Calculated properties

B2 ZrRu (Pm-3m) by PBEsol => formation energy from the elements -0.6 eV/atom; vs lab value: formation enthalpy -137 kJ/mol (calorimetry)
BiSbTe3 (R3m), sheet, 1 layer by LDA => ionization energy 5.3 eV
tetragonal tungstia (P4/nmm), neutral W vacancy (VW), 32-atom cell, W-rich by PBE => energy of formation 18.3 eV
Ge3C (P-6m2) by r2SCAN => theoretical band gap 0.0 eV
L10 PtNi (P4/mmm), (1 1 0) surface, 11.4 Å film by EAM (force field) => γ_surf 2.5 J m⁻²
LiNa2S3 (Amm2) by PET-OMat-S (machine-learned potential) => V/N 21 Å3/atom
Ga2Nb3 (P4/mbm), Ta replacing Nb (TaNb) (4-fold site), 1 in 18 by PBEsol => density of states within about 0.4 eV of the Fermi energy 0.415 states/eV per atom
scheelite-type hafnium germanate by r2SCAN (remark: doubtful: it includes the strain energy of another functional's geometry) => formation energy from the elements -2.9 eV/atom
MgInAlO4 (R3m), neutral Al interstitial, 28-atom cell, from the pure elements by PBE (remark: doubtful: it includes the strain energy of another functional's geometry) => energy of formation 4.3 eV
Ca2GaSn (Amm2) by PBEsol => density of states within about 0.4 eV of the Fermi energy 0.395 states/eV per atom
Cd2MgS3 (Imm2) by PET-OMAD-S (machine-learned potential) => V/N 24 Å3/atom
NbTaBr5Cl3 (P1) by PET-OMat-S+D3(BJ) (machine-learned potential) => K0 15 GPa
CoPtO2 (R-3m), (11-20) surface, 4.2 Å film by PBEsol => γ_surf 1.9 J m⁻²
NiCoTiSi6 (P3m1), Cu replacing Co (CuCo), 1 in 4 by PBE (remark: doubtful: the average over energy may be far from the value at the Fermi level itself, and can even change the other way) => density of states within about 0.4 eV of the Fermi energy 0.316 states/eV per atom
tetragonal zirconium trialuminide, (1 0 0) surface, 4.0 Å film by r2SCAN => work function 3.9 eV; vs lab value: ZrAl3 (phase not stated): work function 3.31 eV (1400 K, approximate)
Hf4P2SeS3Cl2, two-dimensional structure by PBEsol (remark: doubtful) => E_vac − E_CBM 5.2 eV
β-gallium sesquiselenide (Cc), (0 1 0) surface, 17.5 Å film by SevenNet-0 (machine-learned potential) => γ_surf 0.2 J m⁻²
dibismuth triselenide (Bi2Se3) (Pnma), Cr replacing Bi (CrBi) (site 1 of 2), 12.5% Cr by r2SCAN0 => theoretical width of the largest electronic gap close to EF 1.986 eV, theoretical highest occupied to lowest unoccupied eigenvalue gap 1.986 eV, net μ_spin per cell 3 Bohr magnetons, maximum local spin moment 3.426 Bohr magnetons; vs lab value: undoped Bi2Se3 (tetradymite, R-3m): band gap 0.27 eV (298 K)
VNb2TaC3 (R3m), neutral Ta vacancy (Vac_Ta), 28-atom cell, from the pure elements by PET-MAD-S 1.6 (machine-learned potential) => energy of formation 5.0 eV
AlGa5N6 (R3) by PBE => lattice parameter a 5.547 angstrom, cell length c 15.63 angstrom
zinc-blende gallium monophosphide, (1 1 0) surface, 3.9 Å film by PBEsol => theoretical lowest direct bandgap 1.992 eV; vs lab value: bulk GaP (F-43m): smallest direct gap 2.8 eV
WC-type niobium(III) nitride (P-6m2), (11-20) surface, 5.8 Å film by rev-vdW-DF2 => work function 4.2 eV; vs lab value: NbN (phase not stated): work function 3.92 eV
BaSrF4 (R-3m), (11-20) surface, 8.6 Å film by LDA => ionization energy 6.5 eV
NiAs-type chromium(II) telluride (P63/mmc), (11-20) surface, 8.1 Å film by PBE => work function 4.2 eV
PdTiSi2 (Pmn21), (1 0 0) surface, 3.9 Å film by vdW-DF => work function 4.4 eV
ZrHf3O8 (P-42m), neutral O vacancy (VO) (next to 1 Hf and 1 Zr), 48-atom cell, from the pure elements by r2SCAN+rVV10 => energy of formation 6.4 eV
wurtzite mercury(II) telluride (P63mc), (10-10) surface, 4.0 Å film by SevenNet-l3i5 (machine-learned potential) => γ_surf 0.1 J m⁻²
Nb2ZrHfO8 (P422) by PBE => V/N 11 Å3/atom
Li2CSe3 (P63/mcm), neutral Se interstitial, 36-atom cell by PBE => maximum displacement of a host atom from its unrelaxed position 1.193 angstrom
ZnLi2Ge (F-43m), (1 1 0) surface, 4.3 Å film by MACE-MPA-0 (machine-learned potential) => γ_surf 0.6 J m⁻²
SrAu2Ge2 (Fmmm) by r2SCAN => lattice parameter a 6.415 angstrom, b 6.425 angstrom, cell length c 10.40 angstrom, mass per unit volume 9.709 g/cc, mean nearest-neighbour distance 2.749 angstrom, average distance between Au and its 4 nearest neighbours 2.638 angstrom; vs lab value: SrAu2Ge2 (ThCr2Si2 type, I4/mmm): density 9.89 g/cm³ (X-ray density, X-ray diffraction)
CrVO4-type iron orthovanadate by PBE (remark: not the ground state) => formation energy from the elements -1.9 eV/atom; vs lab value: FeVO4 (P-1): formation enthalpy -277.72 kcal/mol (298 K)